Calculated properties

Within r2SCAN, a two-dimensional structure of SnO (stannous oxide) (uniaxially strained by +1.2% along a shortest lattice vector) is found to have a calculated band gap of 3.37 eV.
Within PBE+D3(BJ), Hf2ZrSe5Te in Cm (biaxial ε∥ = -1.5%, (100) plane) is found to have a unit-cell edge length a of 14.13 angstrom, a cell parameter along the b axis of 3.688 angstrom, a c-axis lattice parameter of 8.851 angstrom, a D_calc of 7.251 g/cm³, a ⟨dNN⟩ of 2.672 angstrom and a shortest Se–neighbor distance in the first coordination shell of 2.628 angstrom.
Within LDA, BiSbTe3 in R3m (+0.75% uniaxial strain along [11-20]) is found to have a strain energy of 0.298 meV/atom and a σ_uniaxial (tensile > 0) of 0.398 GPa.
Within GFN1-xTB (tight binding), 2H-tungsten(IV) selenide (biaxial ε∥ = +0.75%, (0001) plane) is found to have an electron effective mass m* of 0.62 m_0.
tin zinc sulfide (Sn4ZnS5) in I4/mmm was studied in HSE06, where its calculated lowest direct band-gap energy E_dir equals 1.133 eV.
Within PBEsol, cesium sodium iron fluoride (Cs2NaFeF6) in Fm-3m (biaxial ε∥ = -4.5%, (001) plane) is found to have a net magnetic moment μ of 0.50 Bohr magnetons per atom.
Co3Au3Sn2 in R-3m was studied in LDA, where its net magnetic moment μ equals 0.39 Bohr magnetons per atom.
BaNiO3-type barium titanium trisulfide (pressurized to 1.5 GPa) was studied in PBE, where its unit-cell edge length a equals 6.707 angstrom, its c-axis lattice parameter equals 5.790 angstrom, its D_calc equals 4.143 g/cm³, its ⟨dNN⟩ equals 2.611 angstrom, its shortest S–neighbor distance in the first coordination shell equals 2.425 angstrom and its longest center-to-vertex distance in the S coordination polyhedron equals 2.425 angstrom. In the lab, BaTiS3 (P63/mmc) at ambient pressure shows a = 6.756, c = 5.798 Å (diffraction).
Within PBE, barium strontium zirconium oxide (BaSrZr2O6) in P4/mmm (sheared by +6.75% between the [100] and [001] axes) is found to have an electron effective mass m* of 0.47 m_0.
B2 NdCd (biaxial ε∥ = +2%, (110) plane) was studied in LAK, where its net magnetic moment μ equals 1.99 Bohr magnetons per atom.
Within PET-OMat-S (machine-learned potential), intermetallic Ag3Cu3In2 in Pmm2 is found to have an arithmetic mean of the Voigt and Reuss shear moduli of 32.04 GPa, a Hill Young's modulus EH of 85.60 GPa, a Poisson's ratio (Voigt–Reuss–Hill average) of 0.336, a vL (polycrystal) of 3.744 km s⁻¹, a polycrystalline transverse sound velocity of 1.861 km s⁻¹ and a θD^el of 243.3 K.
Within LDA, In2SeS in P-3m1 is found to have a compression modulus of 32 GPa.